First-principles data

ZnLi$_{2}$SiO$_{4}$ (Pmn2$_{1}$) was studied in HSE06, where its energy of formation equals -2.40 eV/atom.

Within r²SCAN, YInO3 (Pnma) is found to have a net moment of 0.00 μB/atom.

Within r²SCAN, ScHf4N6 (C2/m) is found to have a bulk modulus of 220 GPa.

Within r²SCAN, the Ti$_{6}$N$_{5}$(131) surface (C2/m) is found to have a surface energy of 1.64 J/m2.

Within r²SCAN, Al$_{19}$Co$_{6}$ (C2/m) is found to have a mean energy of a set of vacancies of 0.34 eV.

Within r²SCAN, TaHoBa$_{2}$O$_{6}$ (Fm-3m) is found to have a density of 7.93 g/cm³ and an energy above competing phases of -89 meV/atom.

the Ir$_{3}$LaGe$_{2}$(0001) surface (P6/mmm) was studied in r2SCAN+rVV10 (remark: perhaps lowered by a distortion), where its surface energy equals 1.89 J/m2.

Within r²SCAN, the (310) surface of CuNi2O4 (Fd-3m) is found to have a work function of 5.73 eV.

Within r2SCAN+rVV10, the antifluorite Mg$_{2}$Ge(111) surface is found to have a semilocal ionisation energy of 3.27 eV and a semilocal electron affinity of 2.87 eV.

Within r2SCAN+rVV10, BiPdSe (P213) is found to have a shear modulus of 32 GPa and a Young's modulus of 87 GPa.

Within r2SCAN+rVV10, ZrFeCl$_{6}$ (P-31c) is found to have an energy of formation of -1.79 eV/atom.

Os$_{2}$B$_{3}$ (P6$_{3}$/mmc) was studied in r²SCAN, where its phonon-limited resistivity at 300 K along the best direction in r2SCAN equals 7.85 μΩ cm, its ratio of the highest to the lowest resistivity by direction in r2SCAN equals 2.50, its phonon-limited resistivity at 77 K by Ziman's formula in r2SCAN equals 1.12 μΩ cm, its rise of the phonon-limited resistivity with temperature at 300 K in r2SCAN equals 0.417 % per K, its Drude lifetime of the electrons at 300 K in r2SCAN equals 20.6 fs and its plasma energy in r2SCAN equals 4.92 eV.

Within HSE06, Ga$_{2}$Ca$_{2}$GeO$_{7}$ (Cmm2) is found to have a calculated band gap of 4.68 eV.

Within r²SCAN, Ta5N6 (P63/mcm) is found to have an elongation of the equilibrium shape of 1, a flatness of the equilibrium shape of 1.02, a mean surface energy of the equilibrium shape of 2.18 J/m², a formation energy of a 5 nm particle of -1.120 eV per atom and a sphericity of the equilibrium shape of 0.95.

Experiment gives InAs (F-43m) a volume of 27.79 Å³/atom (diffraction). rock-salt InAs (Fm-3m) was studied in r²SCAN, where its volume equals 23.0 Å³/atom.

Experiment gives Zn2GeO4 (R-3) a volume of 13.41 Å³/atom (diffraction). Within r²SCAN, tetragonal spinel Zn$_{2}$GeO$_{4}$ is found to have a volume of 10.4 Å³/atom.

Within r2SCAN+rVV10, MgBiO$_{3}$ (R3) is found to have a volume of 12.5 Å³/atom.

Within a hydrogen-like model (on r2SCAN+rVV10's band mass), interstitial F in Zn2Sn2SbP3 (C2) (remark: a hydrogen-like estimate) is found to have a defect's acceptor level, above the valence-band top of 0.02 eV and a defect's deepest level, from the nearer band edge of 0.02 eV.

Within r²SCAN, CaRu2O6 (P-31m) is found to have a bulk modulus of 111 GPa.

Within r²SCAN, Fe$_{3}$Hf$_{2}$Si (P6$_{3}$/mmc) is found to have a bulk modulus of 168 GPa.

Within r2SCAN+rVV10, AgOsPr$_{4}$ (F-43m) (remark: with most of the surface rearranged) is found to have an elongation of the equilibrium shape of 1, a flatness of the equilibrium shape of 1, a share of the equilibrium shape on its main form of face of 34 %, a mean surface energy of the equilibrium shape of 1.09 J/m², a formation energy of a 5 nm particle of 0.115 eV per atom and a sphericity of the equilibrium shape of 0.98.

The (111) surface of PbHo2Te4 (P2/m) was studied in r²SCAN, where its surface energy equals 0.30 J/m2.

ZrHfO$_{4}$ (Cmmm) was studied in r²SCAN, where its energy of formation equals -3.74 eV/atom.

Within r²SCAN, Mg$_{2}$SeS (P-4m2) is found to have a shear modulus of 20 GPa and a Young's modulus of 53 GPa.

Within HSE06, V$_{2}$Pb$_{3}$O$_{8}$ (P2$_{1}$/c) is found to have an electronic permittivity of 4.52, a lowest optical vibration at Γ of 10 cm⁻¹ and a highest vibration at Γ, with the longitudinal shift of 937 cm⁻¹.

Within r²SCAN, Zn$_{3}$CuSr$_{3}$ (C2/m) is found to have an energy of formation of -0.17 eV/atom.

Within r²SCAN, the Cl interstitial in Pd$_{2}$Te (Pnma) (remark: with the framework broken) is found to have a binding energy of one added Cl atom of -0.35 eV.

the MgPbF$_{6}$(01-12) surface (R-3) was studied in r2SCAN+rVV10, where its semilocal electron affinity equals 7.15 eV and its semilocal ionisation energy equals 11.17 eV.

Within r²SCAN, Mn3CrS6 (R-3) is found to have an energy of formation of -0.89 eV/atom.

FeTmO$_{3}$ (Pnma) was studied in HSE06 (on a learned potential's structures, which DFT didn't relax again where its forces were small, with any size correction from that potential's own relaxations, and in HSE06's lattice), where its migration barrier for interstitial Cu along the easiest path, by HSE06 equals 0.588 eV.

When ThSiO4 (I41/amd) is measured, the density is 6.7 g/cm³ (thorite). ThSiO4 (I41/amd) was studied in r²SCAN, where its density equals 6.65 g/cm³, its energy above competing phases equals -19 meV/atom and its cohesive energy equals 7.29 eV/atom.

Within r²SCAN, Dy₂InTe (P4/mmm) is found to have a density of 8.68 g/cm³, an energy above competing phases of 239 meV/atom and a states at Fermi level of 0.60 per eV per atom.